| Compound | Symmetry | System | Functional | Remark | Result | observed |
|---|---|---|---|---|---|---|
| Bi1 Li2 Rb1 | #225 | - | r²SCAN | - | calculated min. direct gap 1.147 eV | - |
| C2 Ge1 Si1 | #115 | (001)-plane biaxial strain: +2.4%, cell clamped out of plane | r²SCAN | - | calculated min. direct gap 2.093 eV | - |
| Ge1 N4 Si1 Sr2 | #82 | fixed Ca2GeSiN4 cell | r²SCAN | - | calculated min. direct gap 4.457 eV | - |
| Be1 Ge2 N4 Zn1 | #82 | at a pressure of 1.5 GPa | PBEsol | - | calculated min. direct gap 2.422 eV | - |
| rutile germanium dioxide | - | - | HSE06 | - | calculated min. direct gap 3.739 eV | band gap 4.68 eV (rutile, 10 K, optical absorption) |
| Mg1 P2 Sn1 | #122 | - | HSE06 | - | calculated min. direct gap 2.138 eV | - |
| Bi1 S4 Sb3 Te2 | #8 | ε_[010] = -2%, uniaxial | MS0 | - | calculated min. direct gap 0.671 eV | - |
| KNbSe3 | R-3 | - | HSE03 | - | calculated min. direct gap 1.600 eV | - |
| Hg1 Se1 Te1 Zn1 | #24 | at a pressure of 8 GPa | PBE0-1/3 | - | calculated min. direct gap 2.335 eV | - |
| S2 Te3 Zn5 | #160 | - | BEEF-vdW | - | calculated min. direct gap 0.403 eV | - |
| wurtzite CdS | P63mc | at 6 GPa | HSE06 | - | calculated min. direct gap 2.194 eV | CdS (P63mc) at ambient pressure: band gap 2.4 eV (bulk) |
| lithium zirconate | #15 | - | r²SCAN | doubtful | calculated min. direct gap 5.351 eV | smallest direct gap 5.5 eV (powder, UV-vis diffuse reflectance) |
| Al3 In1 P3 Sb1 | #25 | (001) plane strained biaxially by +1.5% | PBEsol | - | calculated min. direct gap 0.902 eV | - |
| As3 Be4 K1 | #123 | - | GAM | - | calculated min. direct gap 0.512 eV | - |
| Ti2Ge5C7 | R3m | - | r2SCAN0 | - | calculated min. direct gap 3.065 eV | - |
| Al1 Au1 S3 Sr1 | #63 | - | HSE06 | - | calculated min. direct gap 2.397 eV | - |
| Bi1 Ca1 O3 | #146 | at a pressure of 10 GPa | HSE06 | - | calculated min. direct gap 3.611 eV | - |
| tellurium trioxide | #167 | at a pressure of 6 GPa | HSE06 | - | calculated min. direct gap 3.279 eV | - |
| YGaTe3 | Cmc21 | - | DD-PBE0 | - | calculated min. direct gap 1.015 eV | - |
| BeZn4S4Se | Imm2 | - | r2SCAN+rVV10 | - | calculated min. direct gap 2.695 eV | - |
| F4 In2 Sn1 | #139 | - | vdW-DF2 | - | calculated min. direct gap 2.725 eV | - |
| TiSiC2 | P-4m2 | -1.5% uniaxial strain along [110], other dimensions held | HSEsol | - | calculated min. direct gap 1.504 eV | - |
| Ba1 Cu2 S4 Si1 | #121 | fixed SrCu2SiS4 cell | HSE06 | - | calculated min. direct gap 2.325 eV | - |
| ε-indium sulfide | - | - | LDA | - | calculated min. direct gap 0.466 eV | In2S3 (β, tetragonal, spinel type, I41/amd): smallest direct gap 2.03 eV |
| ScAlN2 | Pmm2 | - | HISS | - | calculated min. direct gap 2.592 eV | - |
| Pb3Sn3S2Se4 | P-3m1 | - | r²SCAN | doubtful: the gap is so narrow that the bands may be crossed or inverted | calculated min. direct gap 0.058 eV | - |
| NaBiSSe | R3m | - | GW (G₀W₀@HSE06) | - | calculated min. direct gap 2.335 eV | - |
| Ba2 Cd1 S3 | #71 | - | GLLB-SC | - | calculated min. direct gap 3.542 eV | - |
| Mg2 S1 Se3 Zn2 | #156 | uniaxially strained by +2% along [11-20], zero transverse strain | B1WC | - | calculated min. direct gap 2.467 eV | - |
| Cd1 Sc2 Se4 | #111 | fixed CdGa2Se4 cell | PBEsol | - | calculated min. direct gap 1.759 eV | - |
| B4PAsSb2 | Pmm2 | at 6 GPa | HSE06 | - | calculated min. direct gap 0.822 eV | - |
| Bi1 Ga1 Ge2 Te5 | #8 | - | HSE06 | - | calculated min. direct gap 0.688 eV; hole effective mass (harmonic mean over directions) 0.160 m_e | - |